First-principles data

CaAgAsO4 (space group I-4) by HSE -> calculated bandgap energy 3.6 eV
tetragonal MgInI₂Cl (space group P4/mmm, No. 123) by MACE-MPA-0 (machine-learned potential) -> volume per atom 34 Å^3/atom
tetragonal CdHfN₂ (space group I4₁/amd, No. 141) by GGA-PBEsol -> volume per atom 13 Å^3/atom
hexagonal Ta₃AlC₂ (space group P6₃/mmc, No. 194) by r2SCAN+SOC -> volume per atom 13 Å^3/atom; vs measured: volume = 13.32 Å³/atom (293 K, diffraction)
tetragonal BaSr₂PbSb₂O (space group I4mm, No. 107) by SevenNet-0 (machine-learned potential) -> highest Gamma-point phonon wavenumber of the calculated cell 250.5 1/cm
orthorhombic MnCoPtNi (space group Pmmm, No. 47), ε_biax = +1.5% in the (001) plane by PBEsol+DMFT -> largest long-lived d-shell local moment in the paramagnetic state 3.735 Bohr magnetons, largest equal-time local magnetic moment of any d shell 3.867 Bohr magnetons
tetragonal Al₂AgCu₅ (space group P4/mmm, No. 123) by PET-OMat-S (machine-learned potential) (remark: without LO-TO splitting) -> maximum zone-center phonon frequency (no LO-TO splitting) 282 1/cm
HgZnSe2 (space group Pmc21) by Stillinger-Weber (force field) -> VRH shear modulus G 22.28 GPa, Young's modulus (Voigt–Reuss–Hill average) 59.22 GPa, VRH Poisson's ratio 0.329, longitudinal wave velocity of the polycrystalline aggregate 3.548 km/s, aggregate shear-wave velocity V_S 1.790 km/s, Debye temperature derived from elastic moduli 203.5 K
rhombohedral Y₂In₂AlN₅ (space group R3̄m, No. 166) by HISS -> calculated bandgap energy 3.0 eV
C40 TaSi2 (space group P6422) by rSCAN -> density of states within about 0.2 eV of the Fermi energy 0.328 states/eV per atom
monoclinic MgAgInSi (space group Cm, No. 8) by GGA-PBEsol (remark: without LO-TO splitting) -> maximum zone-center phonon frequency (no LO-TO splitting) 258 1/cm
triclinic ordered LiCaBr₀.₅Cl₂.₅ (space group P1, No. 1) by DD-PBE0 -> calculated bandgap energy 8.2 eV
trigonal In₇Sn₂ (space group P3̄1m, No. 162), ε_biax = +0.8% in the (112̄0) plane by HSE (remark: without LO-TO splitting) -> maximum zone-center phonon frequency (no LO-TO splitting) 98 1/cm
tetragonal CuAuSn (space group I4/mmm, No. 139), ε_biax = +0.5% in the (001) plane by r²SCAN -> a 4.140 Å, length of lattice vector c 12.72 Å, D_calc 11.55 g/cc, avg. NN distance r_NN 2.684 Å, shortest Cu–X distance (X in the first shell) 2.654 Å, longest Cu bond length in the first coordination shell 2.928 Å
cubic NiCo (space group Pm3̄m, No. 221) by mBEEF -> volume per atom 11 Å^3/atom
monoclinic V₅Mo (space group P2/m, No. 10) by N12 -> volume per atom 13 Å^3/atom